First-principles data

| Compound | Symmetry | Case | measured | Functional | Volume per atom [Å³ per atom] |
|---|---|---|---|---|---|
| ordered In1.5Al0.5AsBi | Cm, monoclinic | - | - | PBE | 32.5 |
| BiO2SbTe2 | Cmmm, orthorhombic | - | - | PBE | 24.6 |
| ordered Ta0.5Nb0.5P | Pmm2, orthorhombic | - | - | PBE | 16.0 |
| ordered CuIn0.5Ga0.5Te2 | I-4, tetragonal | ε_[001] = +1.5%, uniaxial | - | PET-MAD-S 1.6+D3(BJ) (machine-learned potential) | 28.4 |
| ordered PbS0.5Se0.5 | R-3m, rhombohedral | - | - | PET-OMAD-S (machine-learned potential) | 27.1 |
| Co8MoNbTa2 | P3m1, trigonal | - | - | PBE | 12.6 |
| AlAs2Ga5P4 | Cm, monoclinic | (100)-plane biaxial strain: -1.5% | - | PBEsol | 20.6 |
| ordered Al0.75Ga0.25P | P-43m, cubic | (111)-plane biaxial strain: +0.8% | - | GFN1-xTB (tight binding) | 21.9 |
| MoNbSSe3 | P3m1, trigonal | - | - | optB88-vdW | 21.5 |
| HgSeSnTe | Ima2, orthorhombic | - | - | SevenNet-0 (machine-learned potential) | 30.0 |
| YNi2P2C | I4/mmm | - | - | PBE | 13.5 |
| MnNi3N | P4/mmm | - | - | SevenNet-l3i5 (machine-learned potential) | 10.6 |
| GaTe | Pm-3m, cubic | - | GaTe (C2/m): volume 29.94 Å³/atom (diffraction) | PW91 | 25.2 |
| HfSnS2Se2 | Cm | - | - | PBEsol | 24.3 |
| InSe | P63/mmc, hexagonal | - | - | PET-OMat-S (machine-learned potential) | 26.6 |
| Ba2TiSnO6 | P4/mmm | - | - | PET-OMat-S+D3(BJ) (machine-learned potential) | 13.6 |
| chalcopyrite MgN2Si | - | P = 5 GPa | - | PBEsol | 10.5 |
| AlCu | P-1, triclinic | - | AlCu (C2/m): volume 14.03 Å³/atom (diffraction) | EAM (force field) | 13.4 |
| B2 AuTi | Pm-3m, cubic | - | volume 17.23 Å³/atom (diffraction) | r2SCAN | 17.3 |
| β-N4Si3 | - | ε_[0001] = +1%, uniaxial | unstrained N4Si3 (P63/m): volume 10.39 Å³/atom (150 K, diffraction) | PBE | 10.7 |
| MnO2Zn | Cm, monoclinic | - | - | PBEsol | 12.1 |
| ordered Hg0.25Zn0.75S0.75Te0.25 | Cm, monoclinic | ε_[001] = +1.5%, uniaxial | - | Stillinger-Weber (force field) | 23.2 |
| ε-TiH2 | I4/mmm | -0.8% biaxial strain in the (001) plane | unstrained TiH2 (I4/mmm): volume 7.25 Å³/atom (diffraction) | PET-OMAD-S (machine-learned potential) | 7.0 |
| ScAlP2 | P3m1 | at 4 GPa | - | PBE | 22.3 |
| Mg2SnGeO6 | R3 | - | - | rigid-ion Morse (force field) | 10.4 |
| rhombohedral Bi | - | - | volume 35.39 Å³/atom (diffraction) | PBE | 37.2 |
| ordered Rb0.5Li0.5PbCl3 | P4/mmm, tetragonal | - | - | LDA | 33.1 |
| rock-salt GeSe | - | - | GeSe (Pnma): volume 22.91 Å³/atom (diffraction) | PBE | 22.7 |
| CaO2Zn | P3m1, trigonal | - | - | rigid-ion Morse (force field) | 15.0 |
| Li2TaNbO6 | C2 | - | - | SevenNet-l3i5+D3(BJ) (machine-learned potential) | 11.9 |
| CuAl3 | Cmmm | - | - | PET-OMat-S (machine-learned potential) | 15.0 |
| Hf2O8TiW | C2/m, monoclinic | (010)-plane biaxial strain: +1.6% | - | PBE | 12.3 |